First-principles data

1. Nb2MoRu4Ag [P4/mmm, #123]: r2SCAN a 4.373 angstrom, crystallographic density Dx 10.74 g/cm3, average distance from each atom to its closest neighbor 2.693 angstrom, shortest center-to-vertex distance in the Mo coordination polyhedron 2.673 angstrom, d_max from Mo to its first coordination shell 2.673 angstrom
2. TiRh [Pmma, #51]: optB88-vdW electronic DOS in a window of about ±0.4 eV centered on the Fermi energy 1.053 states/eV per atom
3. K2TeAt6 [I4/m]: PET-MAD-S 1.6 (machine-learned potential) G_Hill 3.41 GPa, Young's modulus (Voigt–Reuss–Hill average) 9.04 GPa, elastic tensor component C11 17.72 GPa, elastic tensor component C12 2.03 GPa, elastic tensor component C13 6.07 GPa, elastic tensor component C33 14.52 GPa
4. Ti5WRu4 [P4/mmm]: PET-OMat-S (machine-learned potential) (remark: without LO-TO splitting) highest Γ-point phonon frequency 358 cm⁻¹
5. Hf2Pt3Cu3 [Pmmm, #47]: PET-OMAD-S (machine-learned potential) volume 15.0 Å3/atom
6. TaMoAsP [Imm2, #44]: r2SCAN d_max from Ta to its first coordination shell 2.623 angstrom
7. MgPd2 [Pnma, #62]: r2SCAN a 5.483 angstrom, unit-cell parameter b 4.133 angstrom, unit cell dimension c 8.099 angstrom, crystallographic density Dx 8.584 g/cm3, average distance from each atom to its closest neighbor 2.672 angstrom [measured: a = 5.442, b = 4.167, c = 8.013 Å (powder X-ray diffraction, on the paper's own axes)]
8. La4O3 [I4/mmm, #139], biaxial ε∥ = +1%, (001) plane: TPSS electronic DOS in a window of about ±0.2 eV centered on the Fermi energy 0.725 states/eV per atom
9. Ta4V6SnSi [P-3m1]: r2SCAN crystallographic density Dx 10.62 g/cm3, average distance from each atom to its closest neighbor 2.605 angstrom, a 4.988 angstrom, unit cell dimension c 8.537 angstrom, Sn-site bond length averaged over the 12 nearest neighbours 2.806 angstrom
10. HfTa2W8 [C2/m, #12], +0.75% uniaxial strain parallel to [001]: r2SCAN a 16.39 angstrom, unit-cell parameter b 3.189 angstrom, unit cell dimension c 7.264 angstrom, crystallographic density Dx 18.26 g/cm3, average distance from each atom to its closest neighbor 2.747 angstrom, shortest center-to-vertex distance in the Ta coordination polyhedron 2.732 angstrom
11. GeFBr [C2/m, #12]: r²SCAN+rVV10 volume 23.7 Å3/atom
12. LiBrF6 [R-3m]: EV93 electron band mass 2.73 mₑ
13. cubic Ba2BiTaO6 [Fm-3m, #225], P = 2.5 GPa: PBEsol electron band mass 0.72 mₑ
14. Ga5C3N [P63mc, #186], using the Al5C3N cell parameters: r²SCANh computed minimum direct band gap 1.635 eV
15. C22H12Se4 [P-1, #2]: PET-OMat-S+D3(BJ) (machine-learned potential) E_form 0.09 eV atom⁻¹
16. HfPtTe4 [P2/m, #10]: r²SCAN+D3(BJ) E_form -0.59 eV atom⁻¹
17. Ruddlesden–Popper Sr3Ti2O7 [I4/mmm, #139]: HSE06 E_form -3.26 eV atom⁻¹
18. C7H10N2O2 [P-1, #2], P = 6 GPa: rVV10 (remark: doubtful: the cell isn't fully relaxed) lowest zone-center optical phonon frequency (negative if imaginary) 101.4 cm⁻¹
19. HgVF5 [C2/c, #15]: PBE+U a 9.212 angstrom, unit-cell parameter b 6.735 angstrom, unit cell dimension c 7.896 angstrom, β (conventional cell) 115.7 degrees
20. Ag2InGaO4 [P312, #149]: MVS (remark: doubtful) harmonic mean of the directional hole effective masses 1.358 mₑ
21. Ga3B3P2Sb4 [Cm]: revM11 computed minimum direct band gap 5.092 eV
22. Cs2TcF6 [P-3m1, #164]: PBEsol reflectance (589 nm) 7.362 %, n(589 nm) 1.745, k (589 nm) 0.000, n(193 nm) 1.762, k (193 nm) 0.029
23. gamma-Cu3Sn [Fm-3m]: BEEF-vdW E_form 0.06 eV atom⁻¹ [measured: Cu3Sn (phase not stated): formation enthalpy -8 kcal/mol (298 K)]
24. stannite copper zinc germanium selenide [I-42m, #121], +3% uniaxial strain parallel to [110]: GAM computed Eg 0.00 eV [measured: unstrained Cu2ZnGeSe4 (phase not stated): band gap 1.63 eV (direct)]
25. Ti2Si2MoC5 [P3m1], P3m1 order with 0% unlike pairs: BLYP electronic DOS in a window of about ±0.4 eV centered on the Fermi energy 0.408 states/eV per atom
26. SiCl3 [R-3, #148], biaxial ε∥ = -2.4%, (0001) plane: r²SCAN+rVV10 harmonic mean of the directional hole effective masses 2.705 mₑ
27. Sc2SeO5 [Aem2, #39]: r²SCAN+rVV10 (remark: doubtful) harmonic mean of the directional hole effective masses 2.457 mₑ
28. manganese(II) nitride [I4/mmm, #139], +3% uniaxial strain parallel to [001]: HSE06 (remark: not the ground state) computed Eg 0.00 eV
29. NbW7 [P4/mmm, #123], P = 16 GPa: WC electronic DOS in a window of about ±0.2 eV centered on the Fermi energy 0.374 states/eV per atom
30. K3AlF6 [Fm-3m], -1% biaxial strain in the (001) plane: SevenNet-l3i5 (machine-learned potential) E_strain 1.003 meV/atom, mean in-plane stress (negative in compression) -1.004 GPa
31. ordered Mg0.75Zn0.25S [P-43m, #215]: GLLB-SC harmonic mean of the directional hole effective masses 0.707 mₑ
32. NbAu [P4/mmm, #123]: PBEsol volume 17.0 Å3/atom